Calculated properties

At the DFT-PBEsol level, tetragonal Ni₂HfSi₂ (I4/mmm, No. 139) ((001)-plane biaxial strain: -1%) shows a mean density of states in a window of roughly ±0.2 eV centred on EF of 0.546 states/eV per atom, a strain energy of 1.924 meV/atom and a mean in-plane stress (negative in compression) of -2.380 GPa.
At the revPBE+U level, tetragonal MoRe₂O₉ (I4/mmm, No. 139) (I4/mmm-type order, 56% pairs of dissimilar atoms) shows a mean density of states in a window of roughly ±0.4 eV centred on EF of 0.194 states/eV per atom.
At the RPBE level, alpha-iron (8 GPa) shows a mean density of states in a window of roughly ±0.2 eV centred on EF of 0.950 states/eV per atom, a mean Fermi velocity ⟨vF⟩ of 3.981 10⁵ m/s, a spin polarisation of the electronic states near the Fermi level of 46.24 %, a largest single-site spin moment (m_max) of 2.203 μB, a direction-averaged ωp of 6.723 eV and an orientationally averaged ρλ figure of merit of 5.426 10⁻¹⁶ Ω m². Experiment gives Fe (Im-3m) at ambient pressure an ordered moment of 2.18 μB (for Fe, net of 3d and 4s parts, neutron diffraction) and a plasma energy of 4.09 eV (by Drude fit to optical constants).
At the DFT-PBE level, monoclinic Ta₄TiZrSi₁₂ (P2, No. 3) shows a mean density of states in a window of roughly ±0.4 eV centred on EF of 0.259 states/eV per atom.
At the DFT-PBE level, orthorhombic Zr₅SrBa₄O₁₅ (Cmmm, No. 65) ((001)-plane biaxial strain: +2.25%) (remark: doubtful) shows a strain energy of 14.57 meV/atom.
According to DFT-PBE, tetragonal WHfS₅ (I4mm, No. 107) (1 GPa) has an a of 6.504 angstrom, a lattice parameter c of 11.37 angstrom, a mass per unit volume of 3.610 g/cm3, a mean nearest-neighbour (NN) spacing of 2.284 angstrom, a minimum distance from S to its nearest neighbors of 2.206 angstrom and a d_max from S to its first coordination shell of 2.430 angstrom.
At the DFT (r2SCAN) level, monoclinic Sn₂Au₃Ni₃ (Pm, No. 6) (remark: doubtful) shows an a of 5.344 angstrom.
At the DFT-PBE level, rhombohedral cadmium (Cd) (R3̄m, No. 166) (remark: doubtful) shows an a of 4.854 angstrom.
At the PBE+D3(BJ) level, a free-standing 2D crystal of In₄TeSe₂S shows a direction-averaged hole mass mh (harmonic mean) of 0.284 m_e.
According to DFT (LDA), hexagonal AlBNAs (P6̄m2, No. 187) ((0001)-plane biaxial strain: +1%) (remark: doubtful) has a direction-averaged hole mass mh (harmonic mean) of 0.224 m_e.
At the PET-MAD-S 1.6+D3(BJ) (machine-learned potential) level, trigonal LiSbS₂ (P3̄m1, No. 164) (remark: without LO-TO splitting) shows a highest-frequency Γ mode without LO–TO splitting of 339 1/cm.
According to DFT-PBE, tetragonal NbTaK₂O₆ (P4mm, No. 99) (+1.5% axial strain in the [100] direction) has a lattice parameter c of 8.162 angstrom, a mass per unit volume of 5.590 g/cm3, a mean nearest-neighbour (NN) spacing of 2.128 angstrom, a minimum distance from O to its nearest neighbors of 1.886 angstrom, a d_max from O to its first coordination shell of 2.039 angstrom and a strain averaged over the two transverse directions of -0.435 %.